Computed values

Zn2Y [Fd-3m] was studied in mBEEF, where its density of states N(E) averaged over approximately EF ± 0.2 eV equals 0.576 states/eV per atom. Within DFT-HSE06, LiTiRhPb [F-43m, #216] (+1% strain applied along the [001] axis) is found to have a calculated lowest direct bandgap of 1.966 eV. Within WC, MoPt2-type VPt2 ((001) plane strained biaxially by +2%) is found to have an atomic volume of 14.6 Å³/atom. Experiment gives unstrained VPt2 (Immm) a volume of 14.39 Å³/atom (diffraction). Sc2InN [R-3m, #166] was studied in DFT-PBEsol, where its atomic volume equals 16.7 Å³/atom. Within PBEsol0, rhombohedral BiFeO3 [R3c] is found to have a net spin moment of 0.00 μB per atom. In the lab, BiFeO3 (perovskite) shows a saturation moment per atom of 0.01 μB (in a saturating field, 5 K, weak ferromagnetism of canted antiferromagnet, epitaxial film, SQUID magnetometry). Within SCAN+rVV10, SrPdAu4 [P-6m2, #187] is found to have a ΔEf of -0.57 eV atom⁻¹. Within HSEsol+SOC, Rb2ScInBr6 [R3] (on the lattice of K2ScInBr6) is found to have a calculated lowest direct bandgap of 3.119 eV. Within DFT-PBEsol, VNb [Fd-3m] (on the lattice of TaNb) is found to have a calculated band-gap energy of 0.00 eV. Within MACE-MPA-0+D3(BJ) (machine-learned potential), ordered ZnS0.4Se0.2Te0.4 [R3m, #160] (+1.5% strain applied along the [1-100] axis) is found to have a frequency of the lowest Γ-point optical mode (negative values denote imaginary frequencies) of 26.89 cm-1. Within Tersoff (force field), hexagonal-diamond germanium (-2% strain applied along the [1-100] axis) is found to have a strain energy of 4.101 meV per atom and a stress along the uniaxial loading direction (positive for tension) of -2.896 GPa. Within r2SCAN+rVV10, Zn2As [P4/nmm, #129] is found to have a density of states N(E) averaged over approximately EF ± 0.2 eV of 0.298 states/eV per atom. Within DFT-r2SCAN, CrO2 [Fm-3m] (on the lattice of WO2) is found to have a calculated band-gap energy of 0.00 eV. VRuIr6 [P4/mmm, #123] was studied in LDA (VWN), where its density of states N(E) averaged over approximately EF ± 0.2 eV equals 0.887 states/eV per atom. Within PET-MAD-S 1.6 (machine-learned potential), Mg3Be3Se4Te2 [P3m1, #156] is found to have an atomic volume of 23.7 Å³/atom. Within DFT-r2SCAN, Ti2HfMo2 [R-3m, #166] is found to have a ΔEf of -0.10 eV atom⁻¹. Within PET-OMAD-S (machine-learned potential), ordered PbBrI0.25Cl0.75 [Cm, #8] (remark: doubtful: it includes the strain energy of another functional's geometry) is found to have an excess enthalpy over a mechanical mixture of P21/m PbBrI and P21/m PbBrCl of 18.47 meV per atom. Within DFT-PBEsol, Ba2AgAu4Bi3 [P-4m2, #115] is found to have a density of states N(E) averaged over approximately EF ± 0.2 eV of 0.304 states/eV per atom. Within DFT-r2SCAN, Cs4KCuO2Se [P4/mmm, #123] (remark: doubtful) is found to have a one-third of the trace of the high-frequency dielectric tensor of 3.331 and an orientationally averaged refractive index in the long-wavelength limit of 1.825. Within r2SCAN+D3(BJ), GaSBr [C2/m, #12] (constrained to the AlSBr lattice) is found to have a calculated lowest direct bandgap of 2.684 eV. Mg2PbSiSb4 [I-4, #82] ((001) plane strained biaxially by -1.6%) was studied in DFT-r2SCAN (remark: without LO-TO splitting), where its highest phonon wavenumber at q = 0 (without LO–TO splitting) equals 329 cm-1. SrLa2O4 [C2/m, #12] was studied in r2SCAN+D3(BJ) (remark: doubtful), where its average electron effective mass equals 0.77 mₑ. Within AM05, CaCuSiGe2 [I4mm, #107] is found to have an atomic volume of 18.1 Å³/atom. Within r2SCAN+D3(BJ), SnSi2P3 [P1, #1] is found to have a calculated density of 3.317 g/cm3, a mean nearest-neighbour distance of 2.300 Å, a lattice constant a of 6.300 Å, a lattice constant b of 6.301 Å, a c-axis lattice parameter of 8.078 Å and an average distance between Si and its 4 nearest neighbours of 2.319 Å. Hf2Zr2O [P-3m1, #164] was studied in DFT-HSE06 (remark: doubtful: the cell is unstable against strain in DFT), where its bulk elastic modulus equals 131 GPa. Within PET-OMat-S (machine-learned potential), CaPd2SiAs [I4mm, #107] is found to have a frequency of the lowest Γ-point optical mode (negative values denote imaginary frequencies) of 90.23 cm-1. Within DFT-HSE06, Au2CuSbSe4 [I-42m, #121] is found to have an atomic volume of 25.6 Å³/atom. Ni5AuSn6 [R-3, #148] was studied in DFT-PBEsol, where its ΔEf equals -0.29 eV atom⁻¹. BaMg2Au2 [I4/mmm, #139] was studied in DFT-r2SCAN, where its density of states N(E) averaged over approximately EF ± 0.2 eV equals 0.444 states/eV per atom, its ħω_p (directional average) equals 4.685 eV, its ħω_p,ab equals 4.930 eV, its Drude plasma energy ħω_p along the c axis equals 4.151 eV, its direction-averaged ρλ equals 16.80 10⁻¹⁶ Ω m² and its resistivity–mean free path product in the basal plane equals 14.77 10⁻¹⁶ Ω m². Ti3TaNi2 [Fmm2, #42] was studied in DFT-PBEsol, where its bulk elastic modulus equals 172 GPa. ordered ZnS0.4Se0.4Te0.2 [Imm2, #44] was studied in PET-MAD-S 1.6 (machine-learned potential), where its bulk elastic modulus equals 63 GPa. Within PBEsol+D3, SiC [Cmmm] (+2.25% shear strain between [010] and [100]) is found to have a strain energy of 0.220 meV per atom and a shear stress of 0.238 GPa. Within AM05, BNbO4 [I-4] (remark: doubtful) is found to have an average electron effective mass of 2.51 mₑ.